Volume: calculated and measured

### V3S4 (P63/m)
| source | value | notes |
|---|---|---|
| lab | 16.99 Å³/atom | 295 K, diffraction |
| lab | 16.89 Å³/atom | 100 K, diffraction |
| lab | 16.91 Å³/atom | 170 K, diffraction |
| CHGNet 0.3.0 (machine-learned potential) | 16.62 Å³/atom | calculated |
| GGA-PBEsol | 15.86 Å³/atom | calculated |
| GGA-PBE | 16.59 Å³/atom | calculated |

### KCrP2S7 (C2)
| source | value | notes |
|---|---|---|
| lab | 23.16 Å³/atom | diffraction |
| GGA-PBE | 25.15 Å³/atom | calculated |
| PET-OMat-S (machine-learned potential) | 25.08 Å³/atom | calculated |
| r²SCAN | 24.04 Å³/atom | calculated |

### C6H4Cl5NSTe2 (P-1)
| source | value | notes |
|---|---|---|
| lab | 18.16 Å³/atom | 296 K, diffraction |
| r2SCAN+rVV10 | 17.55 Å³/atom | calculated |

### Bi3Ni18AsS16 (I4/mmm)
| source | value | notes |
|---|---|---|
| lab | 15.00 Å³/atom | diffraction |
| r²SCAN | 14.75 Å³/atom | calculated |